Calculated properties

Ag2CuPTe4 (No. 82), N interstitial (N_i)
functional: the study of a defect (r2SCAN+rVV10, against HSE06's band edges)
defect's formation energy in mid-gap, under the growth that favours it: 2.31 eV
interstitial's formation energy in mid-gap, from its element: 1.28 eV

Sr16CuNi15O48 (P-1)
functional: r2SCAN+U
shear modulus: 34 GPa
Young's modulus: 93 GPa

Cr2SiB2 (No. 65)
functional: r²SCAN
elongation of the equilibrium shape: 1.07
flatness of the equilibrium shape: 1.09
share of the equilibrium shape on its main form of face: 54 %
mean surface energy of the equilibrium shape: 2.28 J/m²
formation energy of a 5 nm particle: -0.161 eV per atom
sphericity of the equilibrium shape: 0.91

HfCuGe (No. 62)
functional: r²SCAN
density: 11.13 g/cm³
energy above competing phases: 14 meV/atom
cohesive energy: 5.28 eV/atom
states at Fermi level: 0.40 per eV per atom

LuYO2(O2) (No. 8)
functional: HSE
computed band gap: 5.8 eV

Mg16Ga8AsP7N32 (No. 8)
functional: r2SCANh
energy of formation: -0.9 eV/atom

ordered Mg0.5Cd0.5O (No. 166)
functional: the study of doping limits (r2SCAN+rVV10, against HSE06's band edges)
n-type doping limit below the conduction-band bottom: -0.359 eV
p-type doping limit above the valence-band top: 0.49 eV

half-Heusler LiMgSb
functional: HSE
computed least direct gap: 2.47 eV
computed band gap with spin-orbit coupling: 1.45 eV

Zr4AlC2 (No. 63)
functional: r²SCAN
shear modulus: 101 GPa
Young's modulus: 247 GPa

Hf2AlC MAX phase (P63/mmc), (0001) surface, slab: large
functional: RPBE
adsorption energy of H by RPBE: -1.32 eV

MnIn7Ga24N32 (No. 215)
functional: r2SCANh
remark: the magnetic order is undecided
largest atomic moment: 3.25 μB
magnetisation: 0.06 T

pentafluorophenylsilver (No. 63)
functional: r2SCAN+rVV10
density: 3.03 g/cm³
energy above competing phases: 391 meV/atom
cohesive energy: 5.16 eV/atom

ordered W0.75Mo0.25 (No. 225), Y at infinite dilution
functional: r²SCAN
heat of solution of Y: 2.00 eV
heat of solution of Y at saturation: 2.00 eV
change of volume by one atom of Y: 6.7 Å³
binding energy of Y with a vacancy: 0.60 eV

BaNb2V2O11 (No. 166)
functional: G0W0 from r2SCAN (with r2SCAN's spin-orbit coupling added)
computed least direct gap by G0W0 with spin-orbit coupling: 3.87 eV
computed excess of the least direct gap over the band gap by G0W0 with spin-orbit coupling: 0.00 eV

Bi11In20NbSe48 (P1)
functional: r2SCAN+rVV10
volume: 28 Å³/atom

Ti2IrGa3 (No. 194)
functional: r²SCAN
net moment: 0.0 μB/atom

Cr3Al2B2 (No. 65)
functional: r²SCAN
energy of formation: -0.3 eV/atom

Ba2Cu2ZrS5 (No. 12)
functional: r²SCAN
volume: 22 Å³/atom

wurtzite zinc(II) sulfide
functional: r2SCAN+rVV10
bulk modulus: 81 GPa
measured: bulk modulus 76.4 GPa (single crystal)

BiMg2O4 (C2/m)
functional: HSE
computed least direct gap: 1.49 eV

perovskite calcium zirconium sulfide (No. 62)
functional: HSE
computed band gap: 2.0 eV

Ta4SiTe4 (Pbam)
functional: r²SCAN
volume: 28 Å³/atom
measured: volume 25.67 Å³/atom (diffraction)

Pd3Cu2 (105) (No. 123)
functional: learned potential, on a structure that it relaxed and DFT didn't
adsorption energy of CO by a learned potential, on a structure that it relaxed and DFT didn't: -1.682 eV

Li5TaO5 (C2/m)
functional: the study of doping limits (r2SCAN, against HSE06's band edges)
n-type doping limit below the conduction-band bottom: 0.31 eV